Computed values

| Compound | Space group | Case | Functional | V/N [Å³/atom] | experimental value |
|---|---|---|---|---|---|
| BaCaSn$_2$O$_6$ | I$\bar{4}$2m | - | r2SCAN | 13 | - |
| GePb$_3$C$_3$Sn | Pm | -1% biaxial strain in the (100) plane | PBE | 22 | - |
| Mo$_3$Ni$_2$Si$_{10}$ | I4/mmm | - | LAK | 15 | - |
| W$_2$TaN$_3$ | P$\bar{6}$m2 | - | PBE | 11 | - |
| Si$_4$Ge$_3$Sn | Pm | - | PBEsol | 23 | - |
| MgZnTi$_2$O$_6$ | R3 | - | PBE | 11 | - |
| rhombohedral Li2TiWF12 | R-3m | under biaxial strain of +3% in the (0001) plane | PET-MAD-S 1.6+D3(BJ) (machine-learned potential) | 16 | - |
| K$_2$ClBr | R$\bar{3}$m | +1.5% biaxial strain in the (0001) plane | PBE | 36 | - |
| SbTaBr$_8$ | P2/m | - | PBE+D3(BJ) | 31 | - |
| Ag$_2$In | P6$_3$/mmc | at 2.5 GPa | PET-OMat-S (machine-learned potential) | 19 | - |
| wurtzite GaP | P6$_3$mc | -0.5% biaxial strain in the (0001) plane | PBE+D4 | 20 | unstrained GaP (F-43m): volume = 20.24 Å³/atom (diffraction) |
| Y$_6$InGaN$_8$ | C2/m | -0.8% uniaxial strain along [010] | LDA | 13 | - |